DFT results

formula & symmetry & case & experiment & theory & remark & result \\
\hline
NbZrCN & #123 & - & - & DFT-PBEsol & - & near-Fermi-level density of states (DOS, window half-width ≈ 0.4 eV) 0.362 states/eV per atom \\
Sn$_{3}$CdPb$_{2}$S$_{6}$ & #12 & - & - & WC & doubtful & CBM effective mass 0.16 m_e \\
GeBi$_{2}$Te$_{4}$ & #166 & +2% biaxial strain in the (10-10) plane & unstrained GeBi2Te4 (R-3m): volume = 29.61 Å³/atom (diffraction) & vdW-DF-C09 & - & volume per atom 32.5 Å3/atom \\
Y3Zn2In3 & P-62m & - & - & SevenNet-l3i5 (machine-learned potential) & - & formation energy -0.47 eV per atom \\
NiTiSi$_{4}$ & #22 & - & - & WC & - & near-Fermi-level density of states (DOS, window half-width ≈ 0.2 eV) 0.594 states/eV per atom \\
Co$_{5}$Ti$_{3}$ & #123 & - & - & mBEEF & doubtful: it includes the strain energy of another functional's geometry & formation energy -0.44 eV per atom \\
Zr3Fe2Cu & Cmmm & -1% biaxial strain in the (001) plane & - & EAM (force field) & - & volume per atom 15.8 Å3/atom \\
GaAl3BN5 & R3m & - & - & PET-OMAD-S (machine-learned potential) & without LO-TO splitting & top zone-centre optical mode 1102 1/cm \\
CaBaNH & #186 & - & - & DFT-PBEsol & - & CBM effective mass 2.73 m_e \\
GaBaO$_{3}$ & #221 & - & - & MACE-MPA-0 (machine-learned potential) & - & G$_{VRH}$ 49.54 GPa; Hill-averaged Young's modulus 131.4 GPa; elastic stiffness coefficient c$_{11}$ 192.1 GPa; elastic stiffness coefficient c$_{12}$ 92.64 GPa; elastic stiffness coefficient c$_{44}$ 49.41 GPa; Poisson's ratio (Voigt–Reuss–Hill average) 0.326 \\
MgLa$_{2}$BaS$_{5}$ & #140 & - & - & PET-OMat-S (machine-learned potential) & - & incompressibility 55 GPa \\
MnCrGe & #194 & - & - & DFT-PBEsol & - & volume per atom 11.9 Å3/atom \\
CsGaCl3 & Fm-3m & - & - & DFT-PBEsol & - & incompressibility 25 GPa \\
La6In3PSe2 & C2/m & - & - & DFT (r2SCAN) & - & mass per unit volume 5.983 g/cc; mean distance to the closest neighbouring atom 3.019 Å; lattice constant a 20.49 Å; unit cell dimension b 4.356 Å; lattice constant c 9.147 Å; cell angle beta (conventional cell) 111.7 ° \\
RuMnLaP$_{2}$ & #5 & - & - & SevenNet-l3i5 (machine-learned potential) & - & polycrystalline transverse sound velocity 2.220 km s⁻¹; elastic Debye temperature θ$_{D}$ 287.1 K \\
RbNa2Au3BiP & R3m & - & - & ωB97X & - & calculated energy gap 4.57 eV \\
tungsten disulfide (WS$_{2}$) & - & nanosheet, +1% biaxial strain in its plane & - & GFN1-xTB (tight binding) & - & calculated minimum direct band gap 1.991 eV \\
V4TiC5 & R-3m & at 3 GPa & - & hybrid DFT (HSE06) & - & calculated energy gap 0.00 eV \\
Co3CuAl2 & P3m1 & at 4.5 GPa & - & MACE-MPA-0 (machine-learned potential) & - & volume per atom 11.7 Å3/atom \\
ZrHf$_{4}$S$_{8}$Te$_{2}$ & #12 & at 0.5 GPa & - & rev-vdW-DF2 & - & near-Fermi-level density of states (DOS, window half-width ≈ 0.4 eV) 0.201 states/eV per atom \\
WYAs$_{3}$ & #11 & - & - & DFT-PBEsol & without LO-TO splitting & top zone-centre optical mode 295 1/cm \\
Nb$_{6}$Ti$_{7}$Li$_{2}$O$_{30}$ & #143 & -3% uniaxial strain along [1-100] & - & LAK & - & CBM effective mass 2.88 m_e \\
carbon disulfide (CS$_{2}$) & #62 & at 1 GPa & - & HSE06+D3 & - & calculated energy gap 3.77 eV \\
Mn$_{3}$CoFe$_{2}$ & #10 & -1.5% biaxial strain in the (010) plane, other dimensions held & - & DFT (r2SCAN) & doubtful & total magnetic moment per atom 0.00 Bohr magnetons per atom \\